DFT results

We ran r2SCAN on AgNb₂Ta₃ (P4/mmm) and found that its resistivity from phonons at 300 K (in the basal plane) is 28.51 μΩ cm, its resistivity from phonons at 300 K (along c) is 61.64 μΩ cm, its electron-phonon coupling constant λ is 0.873 and its electrons' mean free path at 300 K is 3.111 nm.
When Pd₂CaPSi (I4mm) (on the lattice of CaPd2PAs) is calculated with r2SCAN, the resistivity from phonons at 300 K (in the basal plane) is 45.68 μΩ cm, the resistivity from phonons at 300 K (along c) is 19.22 μΩ cm, the electron-phonon coupling constant λ is 0.525 and the electrons' mean free path at 300 K is 5.853 nm.
We ran r2SCAN on Nb4InSiC2 (P-6m2) (on the lattice of Nb4InGaC2) and found that its resistivity from phonons at 300 K (in the basal plane) is 24.99 μΩ cm, its resistivity from phonons at 300 K (along c) is 172.3 μΩ cm, its electron-phonon coupling constant λ is 0.440 and its electrons' mean free path at 300 K is 5.310 nm.
When SnAg₃ (P6₃/mmc) is calculated with r2SCAN, the resistivity from phonons at 300 K (in the basal plane) is 11.39 μΩ cm, the resistivity from phonons at 300 K (along c) is 9.409 μΩ cm, the electron-phonon coupling constant λ is 0.349 and the electrons' mean free path at 300 K is 12.81 nm. In the lab, SnAg3 (Cu3Ti type (oP8), Pmmn) shows a resistivity of 12.5 μΩ cm.
When Ni₂Mg₂Ca (I4/mmm) is calculated with r2SCAN, the resistivity from phonons at 300 K (in the basal plane) is 15.14 μΩ cm, the resistivity from phonons at 300 K (along c) is 7.613 μΩ cm, the electron-phonon coupling constant λ is 0.224 and the electrons' mean free path at 300 K is 13.10 nm.
We ran r2SCAN on SnRh₃ (P6₃/mmc) and found that its resistivity from phonons at 300 K (in the basal plane) is 43.84 μΩ cm, its resistivity from phonons at 300 K (along c) is 21.23 μΩ cm, its electron-phonon coupling constant λ is 0.571 and its electrons' mean free path at 300 K is 4.292 nm.
We ran r2SCAN on WGeSi (P4/mmm) and found that its resistivity from phonons at 300 K (in the basal plane) is 20.24 μΩ cm, its resistivity from phonons at 300 K (along c) is 12.48 μΩ cm, its electron-phonon coupling constant λ is 0.112 and its electrons' mean free path at 300 K is 30.63 nm.
When Ca2CuZn3 (R-3m) is calculated with r2SCAN, the resistivity from phonons at 300 K (in the basal plane) is 15.47 μΩ cm, the resistivity from phonons at 300 K (along c) is 18.90 μΩ cm, the electron-phonon coupling constant λ is 0.446 and the electrons' mean free path at 300 K is 7.417 nm.
We ran r2SCAN on WPtRh (I4mm) and found that its resistivity from phonons at 300 K (in the basal plane) is 9.466 μΩ cm, its resistivity from phonons at 300 K (along c) is 40.24 μΩ cm and its electrons' mean free path at 300 K is 6.333 nm.
When YCuIn3 (I4mm) is calculated with r2SCAN, the resistivity from phonons at 300 K (in the basal plane) is 14.63 μΩ cm, the resistivity from phonons at 300 K (along c) is 43.82 μΩ cm, the electron-phonon coupling constant λ is 0.241 and the electrons' mean free path at 300 K is 15.44 nm.
We ran r2SCAN on InTaS₂ (P6̄m2) (+2.4% uniaxial strain along [0001], other dimensions held) and found that its resistivity from phonons at 300 K (in the basal plane) is 36.95 μΩ cm, its resistivity from phonons at 300 K (along c) is 64.86 μΩ cm, its electron-phonon coupling constant λ is 0.628 and its electrons' mean free path at 300 K is 5.518 nm.
We ran r2SCAN on Nb₃Mo₂TiC₃ (R3) and found that its resistivity from phonons at 300 K (in the basal plane) is 36.04 μΩ cm, its resistivity from phonons at 300 K (along c) is 32.66 μΩ cm, its electron-phonon coupling constant λ is 0.374 and its electrons' mean free path at 300 K is 5.548 nm.
When Ta2NbN3 (P-62c) is calculated with r2SCAN, the resistivity from phonons at 300 K (in the basal plane) is 12.53 μΩ cm, the resistivity from phonons at 300 K (along c) is 12.35 μΩ cm, the electron-phonon coupling constant λ is 0.118 and the electrons' mean free path at 300 K is 31.54 nm.
We ran PBEsol on SnMo₄GeC₂ (P6̄m2) (on the lattice of Mo4AlGeC2) and found that its resistivity from phonons at 300 K (in the basal plane) is 26.44 μΩ cm, its resistivity from phonons at 300 K (along c) is 114.6 μΩ cm, its electron-phonon coupling constant λ is 0.696 and its electrons' mean free path at 300 K is 3.212 nm.
We ran PBEsol on AgRh (P3̄m1) (on the lattice of RhPd) and found that its resistivity from phonons at 300 K (in the basal plane) is 8.178 μΩ cm, its resistivity from phonons at 300 K (along c) is 9.974 μΩ cm, its electron-phonon coupling constant λ is 0.231 and its electrons' mean free path at 300 K is 10.14 nm.
When CuCaAsN (P4/nmm) is calculated with r2SCAN, the resistivity from phonons at 300 K (in the basal plane) is 10.82 μΩ cm, the resistivity from phonons at 300 K (along c) is 195.7 μΩ cm, the electron-phonon coupling constant λ is 0.234 and the electrons' mean free path at 300 K is 13.31 nm.
When Ru₂VMg (P4/mmm) is calculated with r2SCAN, the resistivity from phonons at 300 K (in the basal plane) is 13.06 μΩ cm, the resistivity from phonons at 300 K (along c) is 37.17 μΩ cm, the electron-phonon coupling constant λ is 0.465 and the electrons' mean free path at 300 K is 7.397 nm.
When V₂CP MAX phase is calculated with r2SCAN, the resistivity from phonons at 300 K (in the basal plane) is 22.34 μΩ cm, the resistivity from phonons at 300 K (along c) is 15.22 μΩ cm, the electron-phonon coupling constant λ is 0.348 and the electrons' mean free path at 300 K is 6.817 nm.
We ran r2SCAN on HfGe (P6₃/mmc) and found that its resistivity from phonons at 300 K (in the basal plane) is 19.62 μΩ cm, its resistivity from phonons at 300 K (along c) is 13.49 μΩ cm, its electron-phonon coupling constant λ is 0.111 and its electrons' mean free path at 300 K is 28.11 nm. As measured, HfGe (Pnma) has a resistivity of 160 μΩ cm (polycrystal, 293 K, four-probe).
When Pd₂LuGe₂ (I4/mmm) is calculated with PBEsol, the resistivity from phonons at 300 K (in the basal plane) is 39.23 μΩ cm, the resistivity from phonons at 300 K (along c) is 15.23 μΩ cm, the electron-phonon coupling constant λ is 0.644 and the electrons' mean free path at 300 K is 4.794 nm.
We ran r2SCAN on SrMgRh2Ge2 (P-3m1) (on the lattice of CaMgRh2Ge2) and found that its resistivity from phonons at 300 K (in the basal plane) is 13.26 μΩ cm, its resistivity from phonons at 300 K (along c) is 54.78 μΩ cm, its electron-phonon coupling constant λ is 0.382 and its electrons' mean free path at 300 K is 8.149 nm.
When HfTiCSb (P-6m2) (on the lattice of HfZrCSb) is calculated with r2SCAN, the resistivity from phonons at 300 K (in the basal plane) is 37.03 μΩ cm, the resistivity from phonons at 300 K (along c) is 82.65 μΩ cm, the electron-phonon coupling constant λ is 0.864 and the electrons' mean free path at 300 K is 2.980 nm.
When Sc₂GeTe (R3m) is calculated with r2SCAN (remark: doubtful), the resistivity from phonons at 300 K (in the basal plane) is 43.53 μΩ cm, the resistivity from phonons at 300 K (along c) is 38.08 μΩ cm, the electron-phonon coupling constant λ is 0.112 and the electrons' mean free path at 300 K is 18.34 nm.
When ScZr3Ge2 (P-4m2) is calculated with r2SCAN, the resistivity from phonons at 300 K (in the basal plane) is 47.99 μΩ cm, the resistivity from phonons at 300 K (along c) is 118.6 μΩ cm, the electron-phonon coupling constant λ is 0.528 and the electrons' mean free path at 300 K is 2.789 nm.
We ran r2SCAN on Ba2Zn3Si (P-6m2) and found that its resistivity from phonons at 300 K (in the basal plane) is 29.93 μΩ cm, its resistivity from phonons at 300 K (along c) is 130.1 μΩ cm, its electron-phonon coupling constant λ is 0.423 and its electrons' mean free path at 300 K is 5.880 nm.
When ZnGaCu (P4/nmm) (on the lattice of CuGaAl) is calculated with PBEsol, the resistivity from phonons at 300 K (in the basal plane) is 6.020 μΩ cm, the resistivity from phonons at 300 K (along c) is 7.259 μΩ cm, the electron-phonon coupling constant λ is 0.459 and the electrons' mean free path at 300 K is 12.70 nm.
We ran r2SCAN on Cu₃Al (P4/mmm) and found that its resistivity from phonons at 300 K (in the basal plane) is 4.126 μΩ cm, its resistivity from phonons at 300 K (along c) is 3.952 μΩ cm, its electron-phonon coupling constant λ is 0.287 and its electrons' mean free path at 300 K is 18.58 nm.
We ran PBEsol on SnW (P6/mmm) and found that its resistivity from phonons at 300 K (in the basal plane) is 30.71 μΩ cm, its resistivity from phonons at 300 K (along c) is 15.15 μΩ cm, its electron-phonon coupling constant λ is 0.488 and its electrons' mean free path at 300 K is 5.817 nm.
When Ru₆ScP₄ (P6̄m2) is calculated with PBEsol, the resistivity from phonons at 300 K (in the basal plane) is 87.01 μΩ cm, the resistivity from phonons at 300 K (along c) is 23.57 μΩ cm, the electron-phonon coupling constant λ is 0.507 and the electrons' mean free path at 300 K is 4.850 nm.
When Mg₂Au₂Y (I4/mmm) (on the lattice of YAu2Al2) is calculated with PBEsol, the resistivity from phonons at 300 K (in the basal plane) is 19.30 μΩ cm, the resistivity from phonons at 300 K (along c) is 20.17 μΩ cm, the electron-phonon coupling constant λ is 0.596 and the electrons' mean free path at 300 K is 5.320 nm.
We ran r2SCAN on Zn₂YBaGe₂ (P3̄m1) and found that its resistivity from phonons at 300 K (in the basal plane) is 62.55 μΩ cm, its resistivity from phonons at 300 K (along c) is 221.0 μΩ cm, its electron-phonon coupling constant λ is 0.627 and its electrons' mean free path at 300 K is 2.631 nm.
When Zr₅CN₄ (P6̄m2) (on the lattice of Nb5CN4) is calculated with PBEsol, the resistivity from phonons at 300 K (in the basal plane) is 39.99 μΩ cm, the resistivity from phonons at 300 K (along c) is 25.88 μΩ cm, the electron-phonon coupling constant λ is 0.622 and the electrons' mean free path at 300 K is 3.994 nm.